{"compound": "diamond (carbon)", "system": "substitutional Si, 1 out of 54", "method": "SCAN", "remark": "doubtful: it includes the strain energy of another functional's geometry", "substitution energy [eV]": 4.36}
{"compound": "orthorhombic YAl2N3", "space_group": "Cmc21", "method": "PBEsol", "volume [Å³ per atom]": 12.4}
{"compound": "(1 0 0)-oriented tetragonal LaRhGe3 surface", "space_group": "I4mm", "system": "8.8 Å slab", "method": "r²SCAN", "work function [eV]": 4.11}
{"compound": "rhombohedral InScZnO4", "space_group": "R3m", "system": "neutral Zn monovacancy, 28 atoms per supercell", "method": "r²SCAN", "calculated widest gap near the Fermi level [eV]": 1.902, "calculated gap between filled and empty levels [eV]": 0.644}
{"compound": "trigonal Hf3S5Se", "space_group": "P3m1", "system": "neutral Hf monovacancy (site 2 of 3), 36 atoms per supercell", "method": "r2SCAN+D3(BJ)", "remark": "doubtful: the moment doesn't fit the electron count, so bands are partly filled on this k-mesh", "calculated gap between filled and empty levels [eV]": 0.000}
{"compound": "(1 1 0)-oriented zinc-blende Si0.5Ge0.5 surface", "space_group": "F-43m", "system": "5.9-Å-thick slab passivated with hydrogen", "method": "rSCAN", "calculated smallest direct gap [eV]": 1.769}
{"compound": "(1 0 0)-oriented orthorhombic PtPdGeSi surface", "space_group": "Pmn21", "system": "7.2 Å slab", "method": "PBE", "mean distance to the nearest neighbour [Å]": 2.432, "distance between the film's outermost nuclei [Å]": 5.711, "shortest distance between two atoms [Å]": 2.383}
{"compound": "(0 1 0)-oriented orthorhombic Ga2AlN3 surface", "space_group": "Imm2", "system": "14.2 Å slab", "method": "HSE06@PBE", "calculated smallest direct gap [eV]": 3.493, "lab value": "Ga2AlN3 (alloy, P63mc): band gap = 4.09 eV (film, photoluminescence peak)"}
{"compound": "rhombohedral InAlGa2O6", "space_group": "R3", "method": "SCAN", "remark": "doubtful: it includes the strain energy of another functional's geometry", "energy of mixing from InGa3O6 and InAl3O6 in the R3 structure [meV/atom]": -3.135}
{"compound": "W2GeSi3", "space_group": "Amm2", "system": "(010) surface, 6.9 Å film", "method": "PBEsol", "remark": "doubtful", "density of states within about 0.2 eV of the Fermi level [states/eV per atom]": 0.647}
{"compound": "(11-20)-oriented rhombohedral distrontium nitride surface", "space_group": "R-3m", "system": "7.6 Å slab", "method": "PBEsol", "surface energy [J/m²]": 0.58}
{"compound": "MgTiO3", "system": "sheet", "method": "MACE-MPA-0 (machine-learned potential)", "remark": "doubtful", "energy of formation [eV per atom]": -2.81}
{"compound": "CoFe", "space_group": "P-6m2", "system": "(11-20) surface, 3.7 Å film", "method": "PET-OMat-S (machine-learned potential)", "remark": "not the ground state", "surface energy [J/m²]": 2.42}
{"compound": "ZrPI", "system": "Te-on-I substitution in a sheet, doped with 11.1% tellurium", "method": "r²SCAN", "remark": "doubtful", "work function [eV]": 6.63}
{"compound": "TiTaO4", "space_group": "I41md", "method": "r²SCAN", "largest spin moment on one atom [μB]": 0.626}
{"compound": "Hg5S4Te", "space_group": "I-4m2", "method": "PBEsol+D3(BJ)", "energy of formation [eV per atom]": -0.20}